Simulation summary

LiAlSe2 (space group Aem2) by HSE06 -> theoretical band gap 2.7 eV; vs experiment: LiAlSe2 (Pna21): band gap 3.6 eV (powder, optical band gap)